{"formula": "Sr2Ni3Ag4 intermetallic", "sg": "Fmmm", "xc": "MACE-MPA-0 (machine-learned potential)", "E_f [eV per atom]": -0.08}
{"formula": "iridium germanide (IrGe)", "sg": "C2/m", "xc": "rVV10", "E_f [eV per atom]": -0.12, "measured": "IrGe (Pnma): formation enthalpy -66.2 kJ/mol (by direct synthesis calorimetry)"}
{"formula": "copper aluminum selenide (CuAlSe2)", "sg": "P4_2/m", "xc": "r2SCAN meta-GGA", "E_f [eV per atom]": -0.64}
{"formula": "scandium nickel indium nitride (ScNi2InN)", "sg": "P4/mmm", "xc": "r2SCAN meta-GGA", "E_f [eV per atom]": -0.43}